In the lab, unstrained SrCO3 (Pnma) shows a volume of 12.76 Å³/atom (diffraction). We ran PBEsol+D3(BJ) on SrCO3 in No. 160 (under uniaxial strain of +1% in the [1-100] direction) and found that its atomic volume is 12 Å³ per atom.
When Ba2SrCaS4 in Cmmm is calculated with GW (G0W0 from r²SCAN), the theoretical direct band gap is 3.897 eV.
We ran PET-OMAD-S (machine-learned potential) on La2Pd2GeAs in No. 187 and found that its formation energy per atom is -1.1 eV per atom.
When ordered Hg0.25Mg0.75Te in No. 38 (under uniaxial strain of -1% in the [001] direction) is calculated with SevenNet-l3i5+D3(BJ) (machine-learned potential), the strain energy is 0.168 meV/atom and the axial stress under uniaxial loading (tensile positive) is -0.161 GPa.
We ran r²SCAN on Ge2Si3C2 in No. 160 (pressurized to 4 GPa) and found that its softest optical mode frequency at q = 0 (negative if unstable) is 54.26 cm^-1.
We ran r²SCAN on hexagonal NbB2 and found that its atomic volume is 9 Å³ per atom.
We ran PBEsol on L12 CrPd3 in No. 221 (under uniaxial strain of -0.5% in the [001] direction) and found that its density of states within about 0.4 eV of the Fermi energy is 1.153 states/eV per atom, its frequency of the highest optical mode at Γ in the computed cell is 260.3 cm^-1, its maximum local spin moment is 3.017 μ_B, its strain energy is 0.136 meV/atom and its axial stress under uniaxial loading (tensile positive) is -0.638 GPa.
We ran optB86b-vdW on AgCo4Sn in F-43m and found that its density of states within about 0.2 eV of the Fermi energy is 1.488 states/eV per atom, its near-EF spin polarization is -70.05 % and its maximum local spin moment is 1.481 μ_B.
We ran HSE06 on ordered In0.25Al0.75N in No. 156 (+0.8% equibiaxial strain in (0001)) and found that its theoretical direct band gap is 2.635 eV.
We ran PBEsol on CaZnMo2O8 in No. 82 and found that its atomic volume is 12 Å³ per atom.
When Ru2CuAl6 in No. 164 is calculated with r²SCAN, the density of states within about 0.2 eV of the Fermi energy is 0.406 states/eV per atom.
When Nb2MoAu2 in No. 139 is calculated with MACE-MPA-0 (machine-learned potential), the softest optical mode frequency at q = 0 (negative if unstable) is 73.91 cm^-1.
We ran PBEsol on BaTa2O6 in No. 162 (+0.8% equibiaxial strain in (0001)) and found that its atomic volume is 16 Å³ per atom.
We ran DD-r²SCANH+SOC on YTiNO2 in No. 24 and found that its theoretical E_gap is 2.7 eV.
Experiment gives unstrained MoNi4 (I4/m) a band gap of 0 eV (metallic, no gap). We ran HSE06 on MoNi4 in No. 87 (-3% equibiaxial strain in (001)) and found that its theoretical E_gap is 0.0 eV.
We ran r²SCAN+SOC on Zr2Al in No. 140 and found that its formation energy per atom is -0.4 eV per atom.
We ran LDA on Mo3Si2 in No. 127 and found that its formation energy per atom is -0.3 eV per atom.
We ran HSE06 on Sc2FeCuCo4C2 in No. 139 (pressurized to 2 GPa) and found that its atomic volume is 11 Å³ per atom.
We ran PBEsol on PbTiTeO6 in P312 and found that its formation energy per atom is -1.8 eV per atom.
We ran HSE06 on Mg5ZnS3Se3 in R3 and found that its theoretical direct band gap is 3.580 eV.
When ordered Mg0.5Cd0.5Y in No. 99 is calculated with PBEsol, the direction-averaged resistivity scaling figure of merit (ρ0λ) is 12.42 10⁻¹⁶ Ω m², the basal-plane ρλ is 10.45 10⁻¹⁶ Ω m², the (ρλ)_c is 19.93 10⁻¹⁶ Ω m², the VRH Poisson's ratio is 0.260, the longitudinal sound velocity vl (polycrystalline) is 3.999 km/s and the polycrystalline shear wave velocity is 2.277 km/s.
We ran PBEsol on AlInO2 in I4mm (-1% uniaxial strain along [110]) and found that its static εr is 10.
We ran PBEsol on SrFeIrP2 in No. 119 (remark: without LO-TO splitting) and found that its top zone-centre optical mode is 404 cm^-1.
We ran PET-OMAD-S (machine-learned potential) on Zr2VB4 in No. 71 (-2.4% equibiaxial strain in (001)) and found that its softest optical mode frequency at q = 0 (negative if unstable) is 203.5 cm^-1.
When ordered Ba0.25Sr0.5Ca0.25S in No. 10 is calculated with r²SCAN, the avg. NN distance at the S site (6 neighbors) is 3.036 angstrom.
When Ba2SrIn2As4 in No. 12 is calculated with PBE0, the theoretical E_gap is 1.4 eV.
We ran PET-OMAD-S (machine-learned potential) on ordered In0.5Al0.5P0.5As0.5 in No. 25 and found that its GH is 31.58 GPa, its E_VRH is 81.81 GPa, its VRH Poisson's ratio is 0.295, its theoretical Vickers hardness (Hv, empirical model) is 4.768 GPa, its longitudinal sound velocity vl (polycrystalline) is 5.042 km/s and its polycrystalline shear wave velocity is 2.717 km/s.
We ran MS2 on ZrZn3 in No. 194 and found that its density of states within about 0.2 eV of the Fermi energy is 0.411 states/eV per atom.
In the lab, unstrained CeO2 (cubic fluorite, Fm-3m) shows a smallest direct gap of 3.27 eV (powder, UV-vis absorption). We ran DD-r²SCANH on ceria (CeO2) in Fm-3m (+2% biaxial strain in the (001) plane, other dimensions held) and found that its theoretical direct band gap is 3.178 eV.
When Ti3TaIn2 in No. 123 is calculated with MACE-MPA-0 (machine-learned potential), the C44 is 74.78 GPa, the VRH Poisson's ratio is 0.348, the longitudinal sound velocity vl (polycrystalline) is 4.390 km/s, the polycrystalline shear wave velocity is 2.120 km/s and the Debye temperature derived from elastic moduli is 266.8 K.
We ran PET-OMat-S (machine-learned potential) on Ca2BiBr in No. 166 (under uniaxial strain of +1% in the [0001] direction) and found that its atomic volume is 34 Å³ per atom.
We ran HSE06 on Cs2AgTaSe4 in No. 70 and found that its me* is 2.23 m_0.